First-principles data

## IrTaSi (space group Pnma, #62)
HSE06 results
theoretical band-gap energy: 0.00 eV

## Cu3NiCo (space group Imm2, #44)
HSE06 results
theoretical band-gap energy: 0.00 eV

## AlNF (space group C2/m)
TASK results
theoretical band-gap energy: 1.05 eV

## Fe3GaTl2 (space group P4/mmm)
HSE06 results
theoretical band-gap energy: 0.00 eV

## C8H8N2O2 (space group C2/c)
evGW0@PBEsol results
theoretical band-gap energy: 4.71 eV

## InRbTe (space group Cmcm, #63), at the lattice parameters of KInTe
HSE06 results
theoretical band-gap energy: 0.42 eV

## Cr2Ca6O (space group Fm-3m, #225)
HISS results
remark: not the ground state
theoretical band-gap energy: 0.00 eV

## TiK2N2 (space group P-3m1, #164)
HISS results
theoretical band-gap energy: 0.00 eV

## RbPbBi (space group P63mc), +3% biaxial strain in the (11-20) plane
r2SCAN results
theoretical band-gap energy: 0.30 eV

## GaAl2Se3 (space group C2/m, #12), at the lattice parameters of Al2GaS3
LDA results
theoretical band-gap energy: 1.40 eV

## CdPb6Te7 (space group I4/mmm, #139)
GW (G0W0 from r2SCAN) results
theoretical band-gap energy: 0.96 eV

## Mo (space group P63/mmc)
r2SCAN results
theoretical band-gap energy: 0.00 eV
expt.: Mo (Im-3m): band gap = 0 eV (a metal, no gap)

## PtIr7 (space group Fmm2, #42), -1.5% [001] uniaxial strain
LDA results
theoretical band-gap energy: 0.00 eV

## ZrTlAg3S4 (space group P-43m, #215)
DD-PBE0 results
theoretical band-gap energy: 3.10 eV

## NbBaAs2O8 (space group P-3m1, #164)
PBEsol results
theoretical band-gap energy: 0.00 eV

## Al3Rh2Ru (space group P-3m1, #164)
r2SCAN+rVV10 results
theoretical band-gap energy: 0.00 eV

## GaNbZrC (space group P3m1, #156)
TM results
theoretical band-gap energy: 0.00 eV

## A15 Mo3Si (space group Pm-3n), +3% biaxial strain in the (001) plane, other dimensions held
PBEsol results
theoretical band-gap energy: 0.00 eV
expt.: unstrained Mo3Si (Pm-3n): band gap = 0 eV (a metal, no gap)

## Al5Pt (space group P-3m1, #164)
r2SCAN+SOC results
theoretical band-gap energy: 0.00 eV

## Al2AuPd (space group P-3m1, #164)
HSE12s results
theoretical band-gap energy: 0.00 eV

## Ga4InP2N2Sb (space group Cm, #8), at a pressure of 2.5 GPa
BLYP results
theoretical band-gap energy: 0.00 eV

## Fe5Ni4Si3 (space group Imm2), Imm2 order with 67% unlike pairs
N12 results
theoretical band-gap energy: 0.00 eV

## SnNb2O6 (space group C2/c), +1.5% biaxial strain in the (001) plane
HSE06 results
theoretical band-gap energy: 2.56 eV
expt.: unstrained SnNb2O6 (C2/c): band gap = 2.4 eV

## Cs2AuBi (space group Cmcm), -1.5% biaxial strain in the (001) plane
TASK results
theoretical band-gap energy: 1.85 eV